DFT-PBEsol gives Ga2Al4P3As3 (P3m1) a unit-cell edge length a of 3.926 Å, a c-axis lattice parameter of 19.39 Å, a ρ_calc of 3.626 g/cm^3 and an average nearest-neighbor distance of 2.397 Å.
HSE06+D3 gives In5Ga3Se7S (P3m1) (under 2 GPa) a unit-cell edge length a of 3.846 Å, a c-axis lattice parameter of 32.30 Å, a ρ_calc of 5.490 g/cm^3, an average nearest-neighbor distance of 2.537 Å, a smallest first-neighbour distance of indium of 2.590 Å and a maximum first-shell In–neighbour separation r_max of 2.754 Å.
DFT-r2SCAN predicts that Mg2Ni3Si Laves phase (uniaxial strain ε = -2% along [0001]) has a unit-cell edge length a of 4.972 Å, a c-axis lattice parameter of 10.74 Å, a ρ_calc of 5.473 g/cm^3, an average nearest-neighbor distance of 2.413 Å, a smallest first-neighbour distance of nickel of 2.295 Å and a maximum first-shell Ni–neighbour separation r_max of 2.831 Å. In experiments on unstrained Mg2Ni3Si (R-3m), a = 5.004, c = 11.089 Å.
DFT-HSE06 gives Ag2PbSiO4 (I-4) (under 4 GPa) a unit-cell edge length a of 6.096 Å, a c-axis lattice parameter of 6.023 Å, a ρ_calc of 7.641 g/cm^3, an average nearest-neighbor distance of 1.922 Å, a smallest first-neighbour distance of lead of 2.425 Å and a maximum first-shell Pb–neighbour separation r_max of 2.425 Å.
r2SCAN+D3(BJ) gives C11H15CuCl2N2O2 (P1) (under 2 GPa) a unit-cell edge length a of 5.622 Å, a unit-cell edge length b of 5.987 Å, a c-axis lattice parameter of 9.351 Å, a ρ_calc of 1.971 g/cm^3, an average nearest-neighbor distance of 1.200 Å and a maximum first-shell H–neighbour separation r_max of 1.096 Å.
DFT-PBEsol predicts that Cu2InAlS2TeSe (P1) has a unit-cell edge length a of 5.608 Å, a unit-cell edge length b of 5.629 Å, a c-axis lattice parameter of 17.27 Å, a ρ_calc of 5.055 g/cm^3 and an average nearest-neighbor distance of 2.354 Å.
DFT-r2SCAN gives ZnGa3 (P4/mmm) (uniaxial strain ε = +1% along [110]) a unit-cell edge length a of 2.762 Å, a c-axis lattice parameter of 8.912 Å, a ρ_calc of 6.705 g/cm^3, an average nearest-neighbor distance of 2.762 Å, a smallest first-neighbour distance of zinc of 2.762 Å and a maximum first-shell Zn–neighbour separation r_max of 2.858 Å.
DFT-PBEsol predicts that MnTeS2 (R-3m) (under biaxial strain of +2% in the (0001) plane) has a unit-cell edge length a of 3.417 Å, a c-axis lattice parameter of 23.26 Å, a ρ_calc of 5.223 g/cm^3, an average nearest-neighbor distance of 2.403 Å, a smallest first-neighbour distance of sulfur of 2.316 Å and a maximum first-shell S–neighbour separation r_max of 2.316 Å.